Benchmark for SmRu2Si2 (I4/mmm)

Lattice constant c. In the lab it is 9.66 Å (diffraction). Calculations give 9.723 Å with DFT (PBEsol).

Lattice constant a. Measurements give 4.171 Å (diffraction). Calculations give 4.157 Å with DFT (PBEsol).